formula  space group  experiment  theory  result
TeSe2  C2  -  diffusion Monte Carlo on cohesion (with LDA's fixed nodes, against r2SCAN+rVV10)  DMC correction to the cohesive energy -0.23 eV atom⁻¹
Ti3Ta2C4  C2/m  -  r²SCAN  bulk modulus 235 GPa
calcite-type SrCO3  R-3c  SrCO3 (Pnma): shear modulus = 31 GPa (Brillouin scattering)  r²SCAN  shear modulus of elasticity 22 GPa; elastic modulus 59 GPa
antifluorite Mg2Si  -  formation enthalpy = -67 kJ/mol, or -0.23 eV/atom  r²SCAN  enthalpy of formation -0.20 eV atom⁻¹